Computed values

| compound | symmetry | system | theory | remark | result | measured |
|---|---|---|---|---|---|---|
| NbHfC2 | P4/mmm | +4.5% biaxial strain parallel to (001) | PBEsol | - | volume 12.4 Å³ per atom | - |
| tetragonal TiBaO3 | - | - | MS2 | doubtful: it includes the strain energy of another functional's geometry | energy relative to the Pm-3m structure -1.59 meV/atom | - |
| Li12EuZn | Fm-3c | - | PBE+U | - | formation energy -0.01 eV per atom | - |
| CdSnO2 | P4mm | - | rev-vdW-DF2 | doubtful: the cell is unstable against strain in DFT | elastic constant C11 44.17 GPa; elastic constant C12 51.13 GPa; elastic constant C13 13.13 GPa; elastic constant C33 16.41 GPa; elastic constant C44 -7.75 GPa | - |
| CdS | P3m1 | -1.5% biaxial strain parallel to (0001) | PBEsol | - | hole mass (harmonic mean over directions) 0.296 m_e; energy relative to the unstrained cell 3.935 meV/atom; mean in-plane stress, positive in tension -1.518 GPa | unstrained CdS (wurtzite, P63mc): hole mass = 0.8 m_e |
| MgHgF4 | Cmmm | -0.8% biaxial strain in the (100) plane | PBE | - | volume 14.2 Å³ per atom | - |
| GeC2O6 | C222 | - | WC | - | volume 10.6 Å³ per atom | - |
| PdCoRuSi6 | I4mm | +1.2% biaxial strain parallel to (110) | PET-OMat-S (machine-learned potential) | - | energy relative to the unstrained cell 1.823 meV/atom; mean in-plane stress, positive in tension 1.710 GPa | - |
| Al6TaTi | P4/mmm | - | LDA | - | volume 15.3 Å³ per atom | - |
| PdPtGeSi | Pm | - | PBE | - | formation energy -0.54 eV per atom | - |
| Ba2ZrTiO6 | P4/mmm | +2% biaxial strain in the (001) plane, other dimensions held | PBE | - | mean distance to the nearest neighbour 2.233 Å; shortest distance from Ba to its first shell of neighbours 2.954 Å; longest distance from Ba to its first shell of neighbours 2.970 Å | - |
| CuZn5O6 | Cm | - | LDA | - | net magnetic moment 0.00 μB per atom | - |
| AuCuSn2 | Pnnm | -2% uniaxial strain along [010] | r2SCAN | - | longest distance from Cu to its first shell of neighbours 2.865 Å | - |
| Pt2Ru2GeSi3 | Pm | - | PBE | - | mean distance from the Ru site to its 10 nearest neighbours 2.698 Å | - |
| NaMnRuO4 | P4322 | - | PBE+U | - | largest spin moment on one atom 4.420 μB | - |
| FeMnSSe | R3m | +2.4% biaxial strain in the (10-10) plane | vdW-DF | doubtful | density of states within about 0.2 eV of the Fermi level 0.453 states/eV per atom; spin polarisation near the Fermi level 62.28 % | - |
| Ta2ZrC3 | P-3m1 | +3.6% biaxial strain parallel to (0001) | rev-vdW-DF2 | - | density of states within about 0.4 eV of the Fermi level 0.288 states/eV per atom | - |
| Mo3TaCN | Cm | +1.5% biaxial strain parallel to (001) | PBEsol | - | volume 12.5 Å³ per atom | - |
| AlZnScC2 | P-4m2 | pressurized to 1.5 GPa | PBEsol | - | computed smallest direct gap 0.504 eV | - |
| NiCoSi2 | P4/mmm | in the CoPdSi2 lattice | PBEsol | - | net magnetic moment 0.11 μB per atom | - |
| galena (PbS) | - | - | GW (G₀W₀@PBE) | - | computed band gap 0.52 eV | band gap = 0.4 eV (298 K) |
| SnSiO4 | F-43m | - | rigid-ion Morse (force field) | without LO-TO splitting | highest zone-center phonon frequency 1030 cm⁻¹ | - |
| ZnPbTe2 | P3m1 | - | PET-OMat-S (machine-learned potential) | - | formation energy -0.33 eV per atom | - |
| Pb5C4Ge | R3m | pressurized to 3 GPa | LDA | - | volume 19.5 Å³ per atom | - |
| GeSn2N4 | Pm | - | PBEsol | - | lattice constant a 8.458 Å; lattice constant b 3.306 Å; lattice constant c 8.484 Å; density 5.849 g/cm³; mean distance to the nearest neighbour 1.940 Å; β of the conventional cell 118.8 ° | - |
| Al2InN3 | Cmc21 | -2% biaxial strain parallel to (001) | r2SCAN | - | hole mass (harmonic mean over directions) 0.759 m_e; energy relative to the unstrained cell 12.96 meV/atom; mean in-plane stress, positive in tension -8.751 GPa | - |
| Cu3BrI2 | Cc | - | GFN1-xTB (tight binding) | - | bulk modulus 52 GPa | - |
| In3As2Sb | P1 | +2.25% biaxial strain in the (010) plane | r2SCAN | - | longest distance from In to its first shell of neighbours 2.864 Å; strain normal to the (010) plane -1.387 % | - |
| BiAuAsCl | R3m | - | PBE+D3(BJ) | doubtful | mean electron effective mass 0.45 electron masses | - |
| SnWS4 | P-6m2 | - | PBEsol | doubtful: it includes the strain energy of another functional's geometry | formation energy -0.40 eV per atom | - |
| HfMoC2 | P-3m1 | - | r2SCAN | - | density of states within about 0.2 eV of the Fermi level 0.285 states/eV per atom; mean Fermi velocity 3.920 10⁵ m/s | - |
| β-Si3N4 | - | pressurized to 6 GPa | PBEsol | - | lowest optical phonon at the zone centre (negative if imaginary) 169.0 cm⁻¹; mean electronic relative permittivity 4.275 | Si3N4 (P63/m) at ambient pressure: electronic permittivity = 4 |